{"compound": "rock-salt InTe", "method": "PET-MAD-S 1.6 (machine-learned potential)", "isotropic aggregate VP [km s⁻¹]": 3.001, "transverse sound velocity vt of the polycrystalline aggregate [km s⁻¹]": 1.488, "ΘD (elastic) [K]": 159.5, "measured": "InTe (I4/mcm): Debye temperature = 169 K (single crystal, calorimetric, T^3 term of the specific heat)"}
{"compound": "tetragonal ordered Cs₀.₅K₀.₅GeCl₃", "space_group": "P4/mmm, no. 123", "method": "HSE06@PBE", "theoretical band gap Eg [eV]": 1.07}
{"compound": "orthorhombic ordered Hf₀.₂₅Zr₀.₅Ti₀.₂₅N", "space_group": "Pmm2, no. 25", "system": "-1.5% uniaxial strain parallel to [100]", "method": "PET-MAD-S 1.6 (machine-learned potential)", "ΔE vs. the undeformed cell [meV/atom]": 2.424, "longitudinal stress in uniaxial tension (+) or compression (−) [GPa]": -4.542}
{"compound": "BiSbTe3", "system": "sheet, +1.5% biaxial strain in its plane", "method": "PBE+D3", "CBM depth below vacuum [eV]": 3.92}
{"compound": "hexagonal WZrS₂Te₂", "space_group": "P6̄m2, no. 187", "method": "DFT (LDA)", "formation energy per atom [eV atom⁻¹]": -0.74}
{"compound": "beta-Ga₂O₃", "space_group": "C2/m, no. 12", "method": "GFN1-xTB (tight binding)", "volume per atom [Å3/atom]": 11.2, "measured": "volume = 10.44 Å³/atom (273 K, diffraction)"}
{"compound": "Mo4Nb2N3", "space_group": "C2/m", "method": "PW91", "D(E) averaged from about 0.2 eV below to about 0.2 eV above EF [states/eV per atom]": 0.633}
{"compound": "Ba2BiTaO6", "space_group": "I4/m", "method": "DFT-PBE", "remark": "doubtful: it includes the strain energy of another functional's geometry", "formation energy per atom [eV atom⁻¹]": -2.55}
{"compound": "orthorhombic ordered Sn₀.₅Ge₀.₂₅Si₀.₂₅", "space_group": "Pmm2, no. 25", "method": "DFT-PBE", "unit cell dimension a [angstrom]": 4.287, "lattice parameter b [angstrom]": 4.342, "unit cell dimension c [angstrom]": 6.183, "theoretical density [g/cm^3]": 4.880, "average nearest-neighbour interatomic distance [angstrom]": 2.586}
{"compound": "rhombohedral Mg₂AsI", "space_group": "R3m, no. 160", "method": "DFT (LDA)", "electron effective mass [m_0]": 0.13}
{"compound": "monoclinic ordered Ge₀.₅Si₂.₅N₄", "space_group": "Pm, no. 6", "system": "biaxially strained by -2% in the (001) plane", "method": "PET-OMAD-S+D3(BJ) (machine-learned potential)", "ΔE vs. the undeformed cell [meV/atom]": 11.51, "average in-plane stress (tensile positive) [GPa]": -8.796}
{"compound": "Zn2GaSi", "space_group": "Fm-3m", "system": "at 12 GPa", "method": "DFT-PBEsol", "remark": "doubtful: the k-mesh, or the interpolation on it, may be too coarse", "D(E) averaged from about 0.2 eV below to about 0.2 eV above EF [states/eV per atom]": 0.409, "average Fermi velocity [10⁵ m/s]": 11.38}
{"compound": "InGa4AlP6", "space_group": "Cm", "system": "+1.5% biaxial strain in the (100) plane, other dimensions held", "method": "DFT-PBE", "theoretical band gap Eg [eV]": 1.36}
{"compound": "cubic BaSnO3", "space_group": "Pm-3m", "system": "+1% uniaxial strain along [001]", "method": "rigid-ion Morse (force field)", "ΔE vs. the undeformed cell [meV/atom]": 0.909, "longitudinal stress in uniaxial tension (+) or compression (−) [GPa]": 2.049}
{"compound": "SrCu2Ge2", "space_group": "I4/mmm", "method": "PET-OMat-S (machine-learned potential)", "formation energy per atom [eV atom⁻¹]": -0.37}
{"compound": "trigonal ordered HfSe₁.₅Te₀.₅", "space_group": "P3m1, no. 156", "method": "r2SCAN+rVV10", "D(E) averaged from about 0.2 eV below to about 0.2 eV above EF [states/eV per atom]": 0.139}
{"compound": "TiO₂(B)", "method": "DFT-PBE", "formation energy per atom [eV atom⁻¹]": -3.08, "measured": "TiO2 (phase not stated): formation enthalpy = -944.7 kJ/mol, or -3.264 eV/atom (298 K)"}
{"compound": "rock-salt VO", "space_group": "Fm-3m", "method": "DFT-PBEsol", "remark": "not the ground state; doubtful", "D(E) averaged from about 0.2 eV below to about 0.2 eV above EF [states/eV per atom]": 1.165, "average Fermi velocity [10⁵ m/s]": 4.433}
{"compound": "GaP", "system": "at the lattice parameters of GaAs", "method": "DFT (LDA)", "incompressibility [GPa]": 50, "measured": "unstrained GaP (F-43m): bulk modulus = 88.2 GPa (300 K, from measured elastic constants)"}
{"compound": "tetragonal ordered Cd₀.₂Zn₀.₈Se", "space_group": "I4̄m2, no. 119", "method": "MACE-MPA-0 (machine-learned potential)", "volume per atom [Å3/atom]": 24.9}
{"compound": "rhombohedral ordered InTe₀.₅S₀.₅", "space_group": "R3̄m, no. 166", "method": "DFT-PBE", "D(E) averaged from about 0.2 eV below to about 0.2 eV above EF [states/eV per atom]": 0.521, "average Fermi velocity [10⁵ m/s]": 6.819}
{"compound": "rhombohedral NiO", "space_group": "R3̄m, no. 166", "method": "rigid-ion Morse (force field)", "incompressibility [GPa]": 193, "measured": "bulk modulus = 170.99 GPa (trigonal, single crystal, 296 K, isothermal, Hill average, ultrasonic pulse)"}
{"compound": "rhombohedral Rb₂TeCl₃I₃", "space_group": "R3m, no. 160", "method": "SevenNet-0 (machine-learned potential)", "volume per atom [Å3/atom]": 41.6}
{"compound": "triclinic MgCdZnO₃", "space_group": "P1, no. 1", "system": "P1 ordering, 53% unlike pairs", "method": "DFT-PBEsol", "energy per atom referenced to the Cm-ordered phase with 50% unlike pairs [meV/atom]": -3.265}
{"compound": "orthorhombic Ba₂SrTi₃O₉", "space_group": "Cmmm, no. 65", "system": "-1.6% uniaxial strain parallel to [100]", "method": "DFT-r2SCAN", "d_max from O to its first coordination shell [angstrom]": 1.994, "average transverse strain [%]": 0.376}
{"compound": "orthorhombic TiNbSi₄", "space_group": "F222, no. 22", "system": "+0.8% uniaxial strain parallel to [100]", "method": "DFT-PBE", "volume per atom [Å3/atom]": 14.6}
{"compound": "V4CN3", "space_group": "Pm-3m", "system": "on the lattice of Ti4CN3", "method": "DFT-PBE", "incompressibility [GPa]": 185}
{"compound": "EuPbSeTe", "space_group": "R3m", "system": "-1.5% biaxial strain in the (0001) plane", "method": "DFT-PBEsol", "volume per atom [Å3/atom]": 30.3}
{"compound": "AlN", "method": "PET-MAD-S 1.6 (machine-learned potential)", "formation energy per atom [eV atom⁻¹]": -1.65, "measured": "formation enthalpy = -318 kJ/mol (298.15 K)"}
{"compound": "orthorhombic WVO₄", "space_group": "Cmmm, no. 65", "system": "↑↓↑↓ spin stacking of (110) planes", "method": "DFT-PBE", "D(E) averaged from about 0.4 eV below to about 0.4 eV above EF [states/eV per atom]": 0.460, "largest on-site spin moment [μ_B]": 1.309, "energy relative to the ferromagnetically initialized configuration [meV per V atom]": -32.14}
{"compound": "hexagonal TaAl₅", "space_group": "P6₃22, no. 182", "method": "LAK", "remark": "doubtful", "D(E) averaged from about 0.4 eV below to about 0.4 eV above EF [states/eV per atom]": 0.424}
{"compound": "monoclinic WReSe₄", "space_group": "Cm, no. 8", "method": "PBE+D3(BJ)", "unit cell dimension a [angstrom]": 13.01, "lattice parameter b [angstrom]": 3.234, "unit cell dimension c [angstrom]": 5.686, "theoretical density [g/cm^3]": 9.638, "average nearest-neighbour interatomic distance [angstrom]": 2.514, "β (conventional cell) [deg]": 98.86}